At the r2SCAN level, rhombohedral Al2PSb (space group No. 160) (at 4 GPa) shows a volume of 24 Å³ per atom.

According to HSE06, orthorhombic Rh4Ba2Ge2AsP (space group No. 38) has a calculated band gap of 0.0 eV.

At the r2SCAN level, CsKPdCl4 (space group Pmmm) shows a longest distance from Pd to its first shell of neighbours of 2.321 Å.

At the PBEsol level, tetragonal ZnCoZrSc (space group No. 99) (+4.5% shear strain between [001] and [100]) shows a mean Fermi velocity of 2.514 10⁵ m/s, a spin polarisation near the Fermi level of -6.71 %, an energy relative to the unstrained cell of 5.170 meV/atom and a shear stress of 2.129 GPa.

At the r2SCAN level, hexagonal Al3PAs2 (space group No. 186) shows a calculated band gap of 2.0 eV.

At the r2SCAN level, tetragonal AlYSi (space group No. 129) shows a resistivity at 300 K of 42 μΩ cm.

According to LDA, orthorhombic Ba4SeTe3 (space group No. 47) has a volume of 39 Å³ per atom.

At the PBEsol level, cubic Rh3ScC (space group No. 221) shows a shear modulus (Hill average) of 100.6 GPa, a Young's modulus (Hill average) of 264.8 GPa, an elastic constant C11 of 400.9 GPa, an elastic constant C12 of 159.8 GPa, an elastic constant C44 of 89.11 GPa and a Poisson's ratio (Hill average) of 0.316.

According to PET-OMat-S+D3(BJ) (machine-learned potential), rhombohedral AlInS3 (space group No. 160) (+0.75% biaxial strain in the (0001) plane) has a volume of 22 Å³ per atom.

According to r2SCAN, orthorhombic Ga4NP2As (space group No. 38) has a formation energy of -0.3 eV per atom.

According to rVV10, AuGaTe2 (space group P1) has a formation energy of -0.1 eV per atom.

According to CHGNet 0.3.0 (machine-learned potential), tetragonal Al2GaInN4 (space group No. 82) has a lowest optical phonon at the zone centre (negative if imaginary) of 163.0 cm⁻¹.

At the PET-OMat-S (machine-learned potential) level, orthorhombic VFeO4 (space group No. 22) shows a volume of 12 Å³ per atom. As measured, VFeO4 (Cmcm) has a volume of 11.86 Å³/atom (diffraction).

According to TM, tetragonal Y2SiSe (space group No. 123) has a density of states within about 0.2 eV of the Fermi level of 0.209 states/eV per atom and a mean Fermi velocity of 5.500 10⁵ m/s.

At the HSEsol level, tetragonal Ni2PtGe3 (space group No. 123) (remark: without LO-TO splitting) shows a highest zone-center phonon frequency of 204 cm⁻¹.

According to rVV10, Al2S2ClBr (space group Cm) (-1.2% biaxial strain in the (010) plane) (remark: without LO-TO splitting) has a highest zone-center phonon frequency of 531 cm⁻¹.